Computed values

Compound & Space group & Case & lab value & Method & Remark & Result \\
\hline
RuCuBaAs₂ & #119 & neutral V_Ru, 25-site supercell, all Δμ = 0 relative to the elemental phases & - & r2SCAN meta-GGA & - & E_form 0.35 eV \\
ScSbSe₂Te & #160 & - & - & PBE+D3(BJ) & - & a 3.983 Å; c 28.63 Å; density ρ 5.728 g/cm3; mean NN distance 2.791 Å; mean interlayer distance 9.543 Å \\
L12 PbPt₃ & #221 & Cd_Pb, 1/8 substitution & - & rev-vdW-DF2 & - & substitutional energy -1.12 eV \\
aluminum antimonide & - & - & a = 6.13 Å (single crystal, 300 K), density = 4.26 g/cm³ (cubic, 298 K) & r2SCAN meta-GGA & - & a 6.184 Å; density ρ 4.179 g/cm3; mean NN distance 2.678 Å; shortest interatomic contact 2.678 Å \\
SrLiB₃S₆ & #9 & - & volume = 20.75 Å³/atom (diffraction) & PET-OMAD-S (machine-learned potential) & - & atomic volume 20.4 Å3/atom \\
aluminum arsenide & - & slab model of the (110) surface, ca. 8 Å thick, outermost arsenic exchanged for nitrogen & - & DFT (PBEsol) & - & mean NN distance 2.061 Å; thickness between the outermost atoms 4.575 Å; first-neighbor distance from a substitutional site to the film's host atoms 1.855 Å \\
K2TaNbO6 & Pm & neutral O vacancy (site 1 of 5), 30-atom cell & undoped KTa0.5Nb0.5O3 (alloy): band gap = 3.6 eV & HSEsol & doubtful: the moment doesn't fit the electron count, so bands are partly filled on this k-mesh & computed widest gap in the density of states around EF 2.530 eV; computed E_LUMO − E_HOMO 0.000 eV; net spin magnetization integrated over the cell 1.25 Bohr magnetons; largest local magnetic moment (spin contribution) 0.071 Bohr magnetons \\
ordered Cd₀.₈Zn₀.₂S₀.₆Se₀.₄ & #44 & (100) face, 4.1 Å thick film & - & optB86b-vdW & - & electron affinity χ 3.94 eV \\